Calculated properties

Within PET-OMat-S (machine-learned potential), Li<sub>4</sub>IrCu (No. 97) is found to have a volume of 15.6 Å³ per atom.

Within r2SCAN, orthorhombic CoAlF5 (Immm) is found to have a volume of 11.5 Å³ per atom.

Within r2SCAN, Cs<sub>2</sub>ScGaTe<sub>4</sub> (No. 5) is found to have a volume of 43.6 Å³ per atom.

Within PET-OMat-S (machine-learned potential), Heusler MnPd<sub>2</sub>In (pressure: 10 GPa) is found to have a volume of 15.4 Å³ per atom.

L12 Ni3Ge (Pm-3m) (-0.8% uniaxial strain along [111]) was studied in PET-OMat-S (machine-learned potential), where its volume equals 11.3 Å³ per atom.

CaCdC<sub>2</sub>N<sub>4</sub> (No. 166) ((2,2) superlattice) was studied in r2SCAN, where its volume equals 13.9 Å³ per atom.

Within rev-vdW-DF2, In<sub>2</sub>CuAu (No. 38) is found to have a volume of 20.4 Å³ per atom.

Within MACE-MPA-0 (machine-learned potential), Nb<sub>2</sub>Ta (No. 12) (+1% uniaxial deformation along [100]) is found to have a volume of 18.3 Å³ per atom.

PdAg<sub>3</sub> (No. 139) was studied in r2SCAN, where its volume equals 16.6 Å³ per atom.

Within r²SCAN+rVV10, InB<sub>3</sub>AsPSb<sub>2</sub> (No. 1) is found to have a volume of 18.3 Å³ per atom.

Within HISS, SrRhNi (No. 74) is found to have a volume of 17.5 Å³ per atom.

MgPtO<sub>3</sub> (No. 63) was studied in HSE06, where its volume equals 10.1 Å³ per atom.

Within PBEsol, Sr<sub>3</sub>CaLi<sub>2</sub> (No. 123) is found to have a volume of 39.9 Å³ per atom.

LiBeP (R-3m) was studied in PET-OMAD-S (machine-learned potential), where its volume equals 13.1 Å³ per atom. When LiBeP (P4/nmm) is measured, the volume is 13.15 Å³/atom (diffraction).

In<sub>3</sub>BAsSb<sub>3</sub> (No. 6) was studied in PBEsol, where its volume equals 28.4 Å³ per atom.

Within r2SCAN, AgIn<sub>2</sub>NiSb<sub>2</sub> (No. 22) is found to have a volume of 21.3 Å³ per atom.

thortveitite-type Sc2Ge2O7 (C2/m) (-0.75% biaxial strain in the (100) plane) was studied in HSE06, where its volume equals 12.4 Å³ per atom.

AgVO<sub>3</sub> (No. 148) was studied in MACE-MPA-0 (machine-learned potential), where its volume equals 12.6 Å³ per atom. Measurements on AgVO3 (C2/c) find a volume of 14.08 Å³/atom (diffraction).

Within PET-OMAD-S (machine-learned potential), MgAg<sub>2</sub>GeS<sub>4</sub> (No. 111) is found to have a volume of 21.8 Å³ per atom.

AgAlSe<sub>2</sub> (No. 115) (biaxial ε<sub>∥</sub> = -0.75%, (001) plane) was studied in PET-OMAD-S (machine-learned potential), where its volume equals 23.9 Å³ per atom. In the lab, unstrained AgAlSe2 (I-42d) shows a volume of 23.83 Å³/atom (diffraction).

Mg<sub>5</sub>S<sub>2</sub>Te<sub>3</sub> (No. 119) was studied in OFR2, where its volume equals 28.1 Å³ per atom.

Within PBEsol, Ca<sub>4</sub>SeTe<sub>3</sub> (No. 65) (+3% uniaxial deformation along [010]) is found to have a volume of 30.3 Å³ per atom.

Sc<sub>2</sub>Se<sub>3</sub> (No. 62) was studied in r2SCAN, where its volume equals 21.2 Å³ per atom.

beta-Si<sub>3</sub>N<sub>4</sub> (No. 176) (biaxial ε<sub>∥</sub> = +1%, (0001) plane) was studied in r2SCAN, where its volume equals 10.6 Å³ per atom. Measurements on unstrained Si3N4 (P63/m) find a volume of 10.40 Å³/atom (295 K, diffraction).